In the lab, unstrained NbO6Pb2Sc (alloy, Pm-3m) shows a band gap of 3.2 eV (optical absorption edge). HSE03 gives NbO6Pb2Sc (Pmm2, #25) (+1.6% [010] uniaxial strain, lateral dimensions fixed) a theoretical Eg (direct) of 3.299 eV.
Experimentally, unstrained BrCu (cubic, F-43m) has a band gap of 2.94 eV (293 K). HSEsol gives γ-BrCu (+1% biaxial strain parallel to (111)) a theoretical bandgap of 2.00 eV.
PET-OMAD-S (machine-learned potential) gives As3GaIn3N (Pm, #6) a θD from elastic constants of 264.8 K.
rigid-ion Morse (force field) predicts that CoMgO2 (P3m1, #156) (remark: not the ground state) has a bulk modulus of 117 GPa.
As measured, In0.75Ga0.25P (P63mc) has a band gap of 1.6 eV (nanostructure, 10 K, photoluminescence assigned to band-to-band emission). PBE+D3(BJ) gives ordered In0.75Ga0.25P (P-43m, #215) (-1.2% [110] uniaxial strain) a theoretical bandgap of 0.81 eV.
PET-OMAD-S (machine-learned potential) gives Mo3Sb7 (Im-3m) (+0.5% uniaxial strain along [111]) a strain energy of 0.285 meV atom⁻¹ and a uniaxial normal stress (compression negative) of 0.852 GPa.
EAM (force field) gives FePd (P-3m1, #164) a G_VRH of 47.08 GPa, a Hill-averaged Young's modulus of 127.7 GPa, an elastic stiffness c11 of 237.2 GPa, an elastic stiffness c12 of 145.5 GPa, an elastic stiffness c13 of 90.85 GPa and an elastic stiffness c33 of 215.8 GPa.
PBE gives Hf3O9PbSr2 (P4/mmm, #123) ([100], [001] shear strain component = +2.4%) (remark: doubtful) an effective mass of electrons of 0.82 mₑ.
PBEsol gives AgZr3 (Pm-3m, #221) (-1% biaxial strain parallel to (001)) (remark: without LO-TO splitting) a highest-frequency Γ mode without LO–TO splitting of 201 cm-1.
PBE+D3(BJ) gives NbS2Se2Ta (P-6m2, #187) a density of 6.865 g/cm^3, an average nearest-neighbor distance of 2.532 Å, a cell parameter a of 3.363 Å, a lattice constant c of 12.24 Å and a mean bond length between the Nb site and its 6 nearest neighbours of 2.479 Å.
PET-MAD-S 1.6 (machine-learned potential) predicts that ordered InSb0.5As0.5 (P-4m2, #115) has a cell volume per atom of 31.5 Å³ per atom.
PBE predicts that C2Si3 (Cm, #8) (+1.6% [010] uniaxial strain) has a cell volume per atom of 12.2 Å³ per atom.